| crystal | symmetry | case | theory | remark | result | experiment |
|---|---|---|---|---|---|---|
| RuSi | P213, No. 198 | in the CoSi lattice | GGA-PBEsol | - | calculated smallest valence-to-conduction band gap at the same k-point 0.277 eV | - |
| MgCd | P3m1 | +1.5% biaxial strain in the (0001) plane | WC | doubtful: the k-mesh, or the interpolation on it, may be too coarse | electronic DOS in a window of about ±0.2 eV centered on the Fermi energy 0.414 states/eV per atom | - |
| Sr2ZrTiO6 | P4/mmm | at 10 GPa | DFT-LDA | - | mean atomic volume 12.1 Å³ per atom | - |
| ScNbGa2 | P4/mmm | - | GGA-PBEsol | - | mean atomic volume 16.8 Å³ per atom | - |
| Ti2NiMnO6 | R3, No. 146 | [11-20], [0001] shear strain component = +3.38% | PBEsol+U | - | calculated band-gap energy 1.80 eV | - |
| ilmenite-type TiSnO3 | R-3, No. 148 | - | GGA-PBEsol | - | density ρ 4.670 g/cc; average distance from each atom to its closest neighbor 1.960 Å; a-axis lattice constant 5.076 Å; unit-cell edge length c 20.51 Å; avg. NN distance at the Sn site (6 neighbors) 2.793 Å | a = 5.075 Å (powder X-ray diffraction) |
| CuBr-V | - | - | GGA-PBEsol | - | lowest ω_opt(Γ) (< 0 if imaginary) 54.80 cm⁻¹ | - |
| NbWAl6 | P4/mmm | - | r²SCAN | - | a-axis lattice constant 3.820 Å; unit-cell edge length c 8.395 Å; density ρ 5.946 g/cc; average distance from each atom to its closest neighbor 2.701 Å; shortest Al nearest-neighbour distance 2.701 Å; longest Al bond length in the first coordination shell 2.865 Å | - |